DFT results

| Crystal | Symmetry | Case | experiment | Functional | Remark | Result |
|---|---|---|---|---|---|---|
| trigonal Ga2TeSe | P3m1, #156 | ordering with P3m1 symmetry, 10% of pairs unlike | GaTe0.5Se0.5 (alloy, monoclinic, C2/m): band gap = 1.8 eV (nanostructure, photoluminescence) | PBE+D3(BJ) | - | theoretical band gap 0.31 eV |
| monoclinic SnNiCu2 | Pm, #6 | - | SnNiCu2 (alloy, Fm-3m): formation enthalpy = -56.39 kJ/mol (298 K, tin solution drop calorimetry) | PBEsol | - | energy of formation -0.09 eV per atom |
| monoclinic NbW2TiO8 | P2/m, #10 | - | - | PBEsol | - | shortest distance from Ti to its first shell of neighbours 1.955 Å; longest distance from Ti to its first shell of neighbours 2.003 Å |
| tetragonal NbAlO4 | P-4m2, #115 | - | - | SevenNet-0 (machine-learned potential) | without LO-TO splitting | top optical phonon 701 cm⁻¹ |
| alpha-Pd3Mg | I4/mmm, #139 | - | - | PBE | - | density of states within about 0.2 eV of the Fermi level 0.895 states/eV per atom |
| Ag | C2/m | +1.2% biaxial strain in the (001) plane | - | SCC-DFTB (tight binding) | - | density of states within about 0.2 eV of the Fermi level 0.338 states/eV per atom; mean Fermi velocity 11.65 10⁵ m/s; energy relative to the unstrained cell 0.664 meV/atom; mean in-plane stress, positive in tension 0.312 GPa |
| trigonal Ti2S2TeSe | P3m1, #156 | - | - | PBE+D3(BJ) | - | energy of formation -1.18 eV per atom |
| SrCaFeTaO6 | F-43m | - | - | PBEsol | - | volume 12.2 Å³ per atom |
| tetragonal PdNaPSe4 | I4/mcm, #140 | under biaxial strain of -0.5% in the (100) plane | - | PBE0@PBE | - | theoretical band gap 2.27 eV |
| hexagonal AlAgO2 | P63/mmc, #194 | - | - | GW (G0W0 from PBEsol) | - | theoretical smallest direct gap 3.718 eV |
| monoclinic ZrHf3Se8 | C2/m, #12 | - | - | HSE06@PBE | doubtful: the gap is so narrow that the bands may be crossed or inverted | theoretical band gap 0.08 eV |
| orthorhombic MgSiN2 | - | - | band gap = 5.6 eV (wurtzite-type superstructure, orthorhombic, powder, X-ray absorption and emission spectroscopy) | HSE06@PBE | - | theoretical band gap 5.51 eV |
| rhombohedral NaCsCl2 | R-3m, #166 | +3% biaxial strain parallel to (0001), zero out-of-plane strain | - | LDA | - | energy relative to the unstrained cell 7.019 meV/atom; mean in-plane stress, positive in tension 1.223 GPa |
| tetragonal Al2GaInN4 | P-42m, #111 | shear strain of +6.75% between the [110] and [001] directions | - | PBEsol | - | lowest optical phonon at the zone centre (negative if imaginary) 152.5 cm⁻¹; mean electronic relative permittivity 5.788; long-wavelength refractive index (mean over directions) 2.406 |
| orthorhombic NiFeCl4 | Cmmm, #65 | - | - | PBE | - | volume 20.1 Å³ per atom |
| monoclinic AlSc5N6 | P2/m, #10 | under uniaxial strain of -1% in the [001] direction | - | PBEsol | - | theoretical band gap 0.00 eV |
| Heusler MnRu2Si | Fm-3m | - | - | PBE | not the ground state | net moment 0.75 μB per atom |
| monoclinic CuVI2H | P2/m, #10 | - | - | HSE06 | doubtful: differences from other cells or methods may come from unequal k-meshes, smearings or other settings | largest spin moment on one atom 1.939 μB |
| hexagonal GaIr2Sb | P-6m2, #187 | shear strain of +3% between the [11-20] and [1-100] directions | - | PBE | - | mean distance to the nearest neighbour 2.631 Å; shortest distance from Sb to its first shell of neighbours 2.674 Å; longest distance from Sb to its first shell of neighbours 2.685 Å |
| hexagonal CuCaP | P63/mmc, #194 | +3% uniaxial deformation along [0001], cell otherwise fixed | - | PET-OMAD-S (machine-learned potential) | - | energy relative to the unstrained cell 4.491 meV/atom; uniaxial stress, positive in tension 2.676 GPa |
| cubic GaScN2 | Fd-3m, #227 | - | - | AM05 | - | theoretical band gap 1.27 eV |
| trigonal W2Se3Te | P3m1, #156 | under biaxial strain of +2% in the (0001) plane | - | optB88-vdW | - | theoretical smallest direct gap 0.908 eV |
| tetragonal Ge2Si | I-4m2, #119 | +2% biaxial strain parallel to (110), zero out-of-plane strain | - | PET-MAD-S 1.6 (machine-learned potential) | without LO-TO splitting | top optical phonon 383 cm⁻¹ |
| rhombohedral BiLi3S3 | R3c, #161 | 10 GPa | - | PBEsol | - | change in volume -20.16 % |